First-principles data

Task: estimate the HSE result for C12H8BrFO (space group Cc, monoclinic).
Answer: theoretical VBM–CBM gap 4.3 eV

Task: estimate the HSE result for In2BiP (space group I-42d, tetragonal).
Answer: theoretical VBM–CBM gap 0.0 eV

Q: What does HSE give for Ca2Ni4Ge3 (space group Cmce, orthorhombic)?
A: The theoretical VBM–CBM gap is 0.0 eV.

Q: What does HSE give for SrSnO3 (space group P21/c, monoclinic)?
A: The theoretical VBM–CBM gap is 4.1 eV.
Experimentally, SrSnO3 (Pnma) has a band gap of 3.9 eV (powder, 295 K, UV-Vis-NIR reflectance).

Task: estimate the HSE result for Na2MnP2O7 (space group P1).
Answer: theoretical VBM–CBM gap 4.8 eV

Q: What does r2SCAN+U give for Cs2Cu3NiF10 (space group P-1)?
A: The theoretical VBM–CBM gap is 2.7 eV.

Q: What does r2SCAN+U give for Pb2MnNpO6 (space group P21/c, monoclinic)?
A: The theoretical VBM–CBM gap is 1.5 eV.

Q: What does HSE give for CeEuOS2 (space group P4/nmm)?
A: The theoretical VBM–CBM gap is 0.0 eV.

Q: What does HSE give for C18H26CuN4O4S2 (space group P-1, triclinic)?
A: The theoretical VBM–CBM gap is 3.8 eV.

Q: What does HSE give for LiAmSe2 (space group R-3m, rhombohedral)?
A: The theoretical VBM–CBM gap is 0.9 eV.

Q: What does HSE give for Li2Mn3CrO8 (space group C2/m, monoclinic)?
A: The theoretical VBM–CBM gap is 2.0 eV.

Q: What does HSE give for K4PdO4 (space group I4/m, tetragonal)?
A: The theoretical VBM–CBM gap is 0.0 eV.